With GGA-PBEsol, we obtain for monoclinic MnCoGeSi (#4) (+1% (001) biaxial strain) a total magnetic moment per atom of 0.4 Bohr magnetons per atom.
With r²SCAN, we obtain for monoclinic Sn4SSeTe2 (#6) (lattice fixed to that of Pb4SSeTe2) a calculated electronic band gap of 0.3 eV.
With GGA-PBE, we obtain for rhombohedral RuCo3Si8 (ruthenium cobalt silicide) (#166) (P = 5 GPa) an electronic DOS in a window of about ±0.4 eV centered on the Fermi energy of 0.347 states/eV per atom.
With MACE-MPA-0+D3(BJ) (machine-learned potential), we obtain for hexagonal MoSSe (#187) a volume of 19 Å³ per atom.
Calculations on trigonal Ga3N2Sb (#156) (+1.5% (0001) biaxial strain) with r2SCAN+rVV10 yield an out-of-plane strain normal to (0001) of -0.737 %.
Experiment gives LaBr3 (P63/m) a band gap of 5.9 eV. Calculations on hexagonal lanthanum tribromide with HSE06 yield a calculated smallest direct gap of 4.562 eV.
In the lab, CaCo2P2 (I4/mmm) shows an ordered moment of 0.32 μB (collapsed tetragonal, powder, for Co, neutron diffraction). With GGA-PBE, we obtain for tetragonal CaCo2P2 (calcium cobalt phosphide) (#139) an electronic DOS in a window of about ±0.2 eV centered on the Fermi energy of 0.540 states/eV per atom, a spin polarization near the Fermi level of 28.38 % and a largest on-site spin moment of 0.524 Bohr magnetons.
Calculations on PtPd2NiGe4 (Pm) with GGA-PBE yield a unit-cell parameter a of 5.692 Å, a cell length b of 3.632 Å, a unit-cell parameter c of 6.181 Å, a density of 9.839 g cm⁻³, a mean nearest-neighbour distance of 2.469 Å and a conventional unit-cell parameter β of 90.03 degrees.
Calculations on tetragonal KLaTi2O6 (potassium lanthanum titanium oxide) (#123) (-1.2% (001) biaxial strain) with GGA-PBEsol yield a volume of 12 Å³ per atom.
Calculations on tetragonal beryllium monosulfide (#136) with r²SCAN yield a hole conductivity effective mass (directional harmonic mean) of 0.628 m_e.
With GGA-PBE, we obtain for hexagonal ScVPSb (#186) (P = 15 GPa) a volumetric strain of -10.82 %.
Calculations on thortveitite-type Ca2As2O7 (C2/m) with GGA-PBEsol (remark: doubtful) yield a hole conductivity effective mass (directional harmonic mean) of 1.963 m_e.